Calculated properties

Formula  Space group  Case  Functional  Remark  Result  measured
Ca2In3MnS8  R-3m  -  SevenNet-l3i5 (machine-learned potential)  -  shear modulus (Hill average) 8.96 GPa; Young's modulus (Hill average) 25.51 GPa; elastic constant C11 83.98 GPa; elastic constant C12 51.01 GPa; elastic constant C13 38.55 GPa; elastic constant C33 81.32 GPa  -
Ga6P2AsSb3  P3m1  (0001)-plane biaxial strain: +2%, cell clamped out of plane  DFT (r2SCAN)  -  energy relative to the unstrained cell 8.875 meV/atom; mean in-plane stress, positive in tension 2.867 GPa  -
Pb2H3Br  P-3m1  -  hybrid DFT (HSE06)  -  calculated smallest direct gap 2.360 eV  -
ordered In0.5Ga0.5Se  P42/m  -  hybrid DFT (HSE06)  -  density 3.667 g/cm³; mean distance to the nearest neighbour 2.634 Å; lattice constant a 7.190 Å; lattice constant c 6.000 Å; mean distance from the In site to its 2 nearest neighbours 3.277 Å  -
Ca5MgTe5S  Cm  ε_biax = +1.5% in the (100) plane  hybrid DFT (HSE06)  -  lattice constant a 7.596 Å; lattice constant b 13.33 Å; lattice constant c 7.748 Å; density 4.051 g/cm³; mean distance to the nearest neighbour 2.959 Å; shortest distance from Ca to its first shell of neighbours 2.960 Å  -
BaV3O8  C2/m  -  DFT (r2SCAN)  -  volume 15.1 Å³/atom  -
CoPt3Al12  P4/mmm  ε_biax = -1.5% in the (001) plane  DFT (PBEsol)  -  density of states within about 0.4 eV of the Fermi level 0.404 states/eV per atom; mean in-plane stress, positive in tension -4.444 GPa  -
BaSrHgGe  F-43m  on the lattice of BaSrHgSn  BEEF-vdW  -  longitudinal speed of sound in a polycrystal 2.569 km/s; transverse speed of sound in a polycrystal 1.577 km/s; elastic Debye temperature 156.2 K  -
AgBiS2  R3m  -  PET-MAD-S 1.6 (machine-learned potential)  -  volume 27.4 Å³/atom  AgBiS2 (P-3m1): volume 22.79 Å³/atom (diffraction)
CrNiF6  R-3  -  DFT-LDA  doubtful: the run may have ended in a false, metastable or unconverged electronic or spin state  largest spin moment on one atom 0.000 μB  -
ilmenite-type ZnTiO3  -  -  hybrid DFT (HSE06)  -  calculated band gap 4.83 eV  band gap 3.1 eV
Si  C2/m  ε_biax = +1.2% in the (010) plane  evGW@r2SCAN  -  calculated band gap 1.08 eV  unstrained Si (diamond cubic, Fd-3m): band gap 1.1 eV
Pr2Zr2O5S2  I4/mmm  at 2.5 GPa  TASK  -  largest spin moment on one atom 1.856 μB  -
Sn2HfF8  C2/m  -1.5% biaxial strain in the (001) plane  rev-vdW-DF2  -  volume 16.9 Å³/atom  -
K6O2ClBr  Cmmm  -  DFT-LDA  doubtful: it includes the strain energy of another functional's geometry  formation energy -1.57 eV/atom  -
AuBiF6  Fm-3m  -  DFT-LDA  -  formation energy -1.71 eV/atom  -
Hf2CrPt  P4/mmm  -  DFT (PBEsol)  -  lowest optical phonon at the zone centre (negative if imaginary) 89.07 cm⁻¹  -
Hf3Te2Se  R32  -  DFT (r2SCAN)  -  elastic constant C44 109.0 GPa; Poisson's ratio (Hill average) 0.261; longitudinal speed of sound in a polycrystal 4.323 km/s; transverse speed of sound in a polycrystal 2.458 km/s; elastic Debye temperature 289.9 K  -
TaSi4C5  P3m1  -  DFT-LDA  -  density of states within about 0.2 eV of the Fermi level 0.289 states/eV per atom  -
Ba4Zn6TlGaSn8  I-42m  -  DFT (PBEsol)  -  calculated band gap 0.00 eV  -
GeI3  R-3  ε_biax = +3% in the (10-10) plane  HSE06+D3  -  lattice constant c 24.16 Å; density 3.843 g/cm³; mean distance to the nearest neighbour 2.503 Å; shortest distance from I to its first shell of neighbours 2.512 Å; longest distance from I to its first shell of neighbours 2.516 Å; strain normal to the (10-10) plane -1.046 %  -
ZrV3O8  Cm  -  MACE-MPA-0 (machine-learned potential)  -  shear modulus (Hill average) 49.43 GPa; Young's modulus (Hill average) 132.0 GPa; Poisson's ratio (Hill average) 0.335; longitudinal speed of sound in a polycrystal 7.080 km/s; transverse speed of sound in a polycrystal 3.527 km/s; elastic Debye temperature 501.7 K  -
layered LiCrO2  R-3m  no spin  DFT (PBEsol)  -  calculated band gap 0.00 eV  -
TiRhCoCd  F-43m  -  HISS  -  bulk modulus 196 GPa  -
BaLaTe2F  P4/nmm  -  PET-MAD-S 1.6+D3(BJ) (machine-learned potential)  -  bulk modulus 41 GPa  -
Zr4FeNiBi2  Pm  -  MACE-MPA-0 (machine-learned potential)  -  shear modulus (Hill average) 39.30 GPa; Young's modulus (Hill average) 102.5 GPa; Poisson's ratio (Hill average) 0.304; longitudinal speed of sound in a polycrystal 3.954 km/s; transverse speed of sound in a polycrystal 2.096 km/s; elastic Debye temperature 253.5 K  -
MgZrN2  I41/amd  -  DFT (r2SCAN)  -  elastic Debye temperature 766.1 K  -
TiCo3B2  P6/mmm  -  PET-OMat-S (machine-learned potential)  without LO-TO splitting  highest zone-center phonon frequency 733 cm-1  -
hcp Ni  P63/mmc  -1% biaxial strain in the (10-10) plane  MEAM (force field)  -  volume 10.8 Å³/atom  unstrained Ni (Fm-3m): volume 10.94 Å³/atom (293 K, diffraction)
Fe5Ni4Si3  Imm2  Imm2-ordered, unlike-pair fraction 83%  hybrid DFT (HSE06)  -  net magnetic moment 1.17 μB/atom  -
Zr4Co4AlIn  C2/m  -  DFT (r2SCAN)  -  density 7.507 g/cm³; mean distance to the nearest neighbour 2.508 Å; lattice constant a 8.509 Å; lattice constant b 5.281 Å; lattice constant c 8.374 Å; β of the conventional cell 119.2 °  -
Ba2Mo3O8  C2/m  -  DFT (r2SCAN)  -  density of states within about 0.4 eV of the Fermi level 0.245 states/eV per atom; spin polarisation near the Fermi level 99.05 %; largest spin moment on one atom 2.136 μB  -